Ag1 In4 Li1 Si2 Sr2 (#38); TM; density of electronic states g(E) within roughly 0.2 eV on either side of the Fermi level 0.232 states/eV per atom
Cu1 F6 Ge1 (#2); DFT (r2SCAN); cell volume per atom 11.6 Å^3/atom
Mg1 Se8 Zn7 (#121); DFT (r2SCAN); volumetric mass density 4.994 g/cm3; average nearest-neighbor distance ⟨d_NN⟩ 2.462 Å; lattice parameter along the a axis 5.700 Å; c-axis lattice parameter 22.80 Å; average distance from the Se site to its 4 nearest neighbors 2.468 Å
Co2Pt2Cu3 (C2/m), +1.5% biaxial strain in the (001) plane, other dimensions held; HSE03; calculated E_gap 0.00 eV
Ga1 Se1 (#216); r²SCAN+D3(BJ); density of electronic states g(E) within roughly 0.2 eV on either side of the Fermi level 0.764 states/eV per atom; Fermi-surface average of v_F 4.148 10⁵ m/s; energy relative to the I4/mmm phase 269.2 meV atom⁻¹
C4H5NO4Te (#2); rVV10; formation energy per atom -0.38 eV atom⁻¹
Ga2 I6 Sn1 (#146); HSE06+D3; calculated minimum vertical band gap 2.673 eV
As1 Sc4 Te2 Ti1 (#10); r²SCAN+rVV10 (remark: not the ground state); formation energy per atom -0.80 eV atom⁻¹
Ag5 Ca4 Sr1 (#123), (001)-plane biaxial strain: +0.5%; DFT (r2SCAN); strain perpendicular to the (001) plane -0.322 %
L12 Fe3Ga (#221), +1% strain applied along the [110] axis; MACE-MPA-0 (machine-learned potential); cell volume per atom 12.3 Å^3/atom [measured: unstrained Fe3Ga (Pm-3m): volume 12.45 Å³/atom (diffraction)]
Al5 Co1 Ru4 (#123); DFT-PBEsol; formation energy per atom -0.63 eV atom⁻¹
Cd3 Hg3 S1 Se5 (#156); hybrid DFT (HSE06); calculated E_gap 0.59 eV
Nb3TiSi2Sn2 (P-3m1), P-3m1 order with 5% unlike pairs; OFR2 (remark: doubtful: it includes the strain energy of another functional's geometry); configurational energy (P3m1 ordering taken as zero) -0.885 meV atom⁻¹
Be1 Cd3 S4 (#121), [110] axis strained by +2%, remaining dimensions unchanged; hybrid DFT (HSE06); average nearest-neighbor distance ⟨d_NN⟩ 2.301 Å; shortest S–X distance (X in the first shell) 2.142 Å; maximum distance from S to its first-shell neighbors 2.155 Å
C9H7N5 (#2); G0W0+BSE; binding energy of the lowest Q = 0 exciton 2.118 eV; lowest optically allowed excitonic transition energy 4.718 eV; refractive index at 589 nm including excitonic effects 1.738
Co2 Ni1 O6 Ti1 (#146); DFT-PBEsol; bulk modulus B 246 GPa
Cd1 Hg2 S4 Zn1 (#1); DFT-PBEsol; formation energy per atom -0.43 eV atom⁻¹
As2 Ba1 Cr1 Cu1 (#119), collinear up-up-down state; AM05; magnetization M 0.15 Bohr magnetons per atom
LaRhNiSnSb (P4/nmm); rMS-RPBEl (remark: doubtful: it includes the strain energy of another functional's geometry); formation energy per atom -0.82 eV atom⁻¹
Ni3 Ru1 V2 (#123); PET-OMat-S (machine-learned potential); elastic stiffness constant C44 128.6 GPa; Poisson's ratio (Hill) 0.314; polycrystalline longitudinal elastic wave velocity v_l 6.087 km s⁻¹; S-wave velocity of the polycrystalline material 3.168 km s⁻¹; Debye temperature from elastic constants 460.3 K
Mg1 Pb5 Se6 (#12); DFT-PBEsol; formation energy per atom -0.64 eV atom⁻¹
Cu4 Ni3 Ru1 (#35); hybrid DFT (HSE06); calculated E_gap 0.00 eV
In2 Ru1 (#123); DFT (r2SCAN); cell volume per atom 21.1 Å^3/atom
monoclinic As2Te3, +3% strain applied along the [001] axis; PBEsol+D3 (remark: doubtful); reciprocal of the direction-averaged inverse hole effective mass 0.459 m₀ [measured: unstrained As2Te3 (C2/m): hole mass 0.5 m_e]